Calculated properties

Task: estimate the AMSET (on r²SCAN's bands) result for monoclinic TeS2 (C2, #5) (light: 520, lifetime: 1, gap: HSE06, bands: semilocal).
Answer: electron mobility (μ_e) of the cell's absorber 22.0 cm2/V·s and hole drift mobility in the PV cell 44.6 cm2/V·s

Task: estimate the r²SCAN+rVV10 result for tetragonal CsVSe2 (I4_122, #98).
Answer: formation energy from the elements -0.93 eV atom⁻¹

Q: What does r²SCAN+rVV10 give for Pt2TeSe4 (P31m)?
A: The ρ is 8.81 g/cc, the energy relative to the most stable decomposition products is 20 meV per atom, the cohesive energy per atom is 4.01 eV atom⁻¹ and the N(E_F) is 0.17 per eV per atom.

Q: What does r²SCAN+rVV10 give for tetragonal NiSb2Te5 (I4/mmm, #139)?
A: The ρ is 7.16 g/cc, the energy relative to the most stable decomposition products is 224 meV per atom, the cohesive energy per atom is 2.83 eV atom⁻¹ and the N(E_F) is 0.51 per eV per atom.

Q: What does r²SCAN give for triclinic CsRuClO6 (P-1, #2)?
A: The ρ is 3.37 g/cc, the energy relative to the most stable decomposition products is 53 meV per atom and the cohesive energy per atom is 3.67 eV atom⁻¹.

Task: estimate the r²SCAN result for tetragonal Sc2TaOs5B2 (P4/mbm, #127).
Answer: ρ 14.91 g/cc, energy relative to the most stable decomposition products 21 meV per atom, cohesive energy per atom 7.42 eV atom⁻¹ and N(E_F) 0.66 per eV per atom

Task: estimate the r²SCAN result for LuNiO3 (Pnma).
Answer: formation energy from the elements -2.50 eV atom⁻¹

Task: estimate the r²SCAN+rVV10 result for orthorhombic Ge2Si3Se5 (C222, #21).
Answer: mean atomic volume 26.0 Å³/atom

Q: What does r²SCAN give for half-Heusler YNiBi (F-43m)?
A: The mean atomic volume is 22.4 Å³/atom.

Q: What does r²SCAN give for orthorhombic Ba2Sc2Te5 (Cmc2_1, #36)?
A: The theoretical energy gap is 1.43 eV.

Task: estimate the r²SCAN result for triclinic GaTi2SiN5 (P-1, #2) (spin polarization neglected).
Answer: formation energy from the elements -1.27 eV atom⁻¹

Task: estimate the r²SCAN+U result for monoclinic Ba2NiPdO5 (P2/m, #10).
Answer: formation energy from the elements -1.85 eV atom⁻¹

Task: estimate the r²SCAN result for cubic Ni3AuH (Pm-3m, #221).
Answer: formation energy from the elements 0.07 eV atom⁻¹

Q: What does r²SCAN+rVV10 give for trigonal MgAuInS2 (P3, #143)?
A: The formation energy from the elements is -0.89 eV atom⁻¹.

Task: estimate the a test of r²SCAN+rVV10's magnetic order (no splitting calculated) result for tetragonal BiNiO2F (P4mm, #99) (remark: not an altermagnet).
Answer: average altermagnetic spin splitting (HSE06) 0.000 eV

Q: What does r²SCAN give for tetragonal GeRu2O6 (P-42_1m, #113) (spin polarization neglected)?
A: The formation energy from the elements is -1.39 eV atom⁻¹.

Task: estimate the r²SCAN+rVV10 result for monoclinic PbMgCd4O2(OH)6F4 (Pm, #6).
Answer: mean atomic volume 10.8 Å³/atom

Task: estimate the r²SCAN+U result for monoclinic Cs2NiFeO4 (P2_1/c, #14).
Answer: maximum magnetic moment on an individual atom 3.63 μB, saturation magnetization 0.00 T and lowest energy among non-FM spin configurations, referenced to FM -343 meV per magnetic atom

Task: estimate the r²SCAN result for rhombohedral Mg2Cr3VS8 (R-3m, #166).
Answer: formation energy from the elements -1.26 eV atom⁻¹

When SrO (Fm-3m) is measured, the formation enthalpy is -592 kJ/mol, or -3.068 eV/atom (298 K, Kubaschewski thermochemical tables).
Task: estimate the r²SCAN result for SrO (P4/nmm).
Answer: formation energy from the elements -2.69 eV atom⁻¹

Task: estimate the PBEsol+DMFT at 600 K with a fixed double counting result for monoclinic VMo2S4 (C2/m, #12) (double counting: fixed, kelvin: 600).
Answer: magnetic-ion share of the DMFT DOS at the gap edge where that share is smaller (0 if gapless or if a wide band sets the gap) 0.00 %

Q: What does the RPA on a reaction (on r²SCAN's orbitals) give for trigonal Li10Rh2H7 (P-3m1, #164) (reaction: release_H2)?
A: The RPA H2 release energy is 1.82 eV per molecule.

Task: estimate the r²SCAN+U result for BaSrCu2O4 (P42/nnm).
Answer: incompressibility 119 GPa

Task: estimate the r²SCAN+U+rVV10 result for Cu2CoSbO5 (C2/m).
Answer: magnetic moment per atom 0.00 μ_B/atom